Crystal	Symmetry	System	Functional	Volume per atom [Å³/atom]	expt.
Mn2P	P-62m	spins ferromagnetic	GGA-PBEsol	11.1	Mn2P (P-62m): volume 12.26 Å³/atom (diffraction)
ordered Cd0.5Hg0.5Se	P-4m2	-	DFT-LDA	27.8	-
calcite-type GaBO3	R-3c	-	GGA-PBEsol	8.6	volume 8.53 Å³/atom (100 K, diffraction)
ordered W0.75Mo0.25Se2	P-6m2	+3% uniaxial strain along [11-20]	rev-vdW-DF2	20.9	-
Y6PtNi12Al4	Im-3m	-	GGA-PBE	16.0	-
W3MoS8	Pmm2	-1.5% biaxial strain in the (010) plane	PBE+D3(BJ)	16.9	-
Sr2TiPbO6	Fm-3m	-	revPBE	14.1	-
NbOCl3	P42/mnm	-	DFT-LDA	20.7	volume 23.40 Å³/atom (diffraction)